Simulation summary

| formula | space group | theory | volume per atom [Å³ per atom] | expt. |
|---|---|---|---|---|
| Sc$_{2}$Fe$_{9}$Al$_{8}$ | No. 166 | r2SCAN meta-GGA | 14.0 | - |
| Ca$_{3}$Sn$_{2}$N$_{2}$ | No. 139 | r2SCAN meta-GGA | 20.0 | - |
| InGeF$_{7}$ | No. 4 | r2SCAN meta-GGA | 12.2 | - |
| Pb$_{5}$GeCl$_{12}$ | No. 12 | r2SCAN+rVV10 | 29.4 | - |
| MgPdCuAu | No. 216 | r2SCAN meta-GGA | 15.0 | - |
| CaCu$_{8}$Zn$_{4}$ | No. 139 | r2SCAN meta-GGA | 13.7 | - |
| Hf$_{4}$NiZn | No. 124 | r2SCAN meta-GGA | 18.6 | - |
| Ca$_{2}$N$_{2}$I | No. 15 | r2SCAN meta-GGA | 20.2 | - |
| GdSi | Pnma | r2SCAN meta-GGA | 22.3 | volume = 22.12 Å³/atom (diffraction) |
| Na$_{2}$CaPbF$_{8}$ | No. 47 | r2SCAN meta-GGA | 13.1 | - |
| CaHfPd2 | P4/mmm | r2SCAN meta-GGA | 20.2 | - |
| C$_{4}$H$_{24}$Cl$_{7}$LuN$_{4}$ | No. 32 | r2SCAN+rVV10 | 11.5 | - |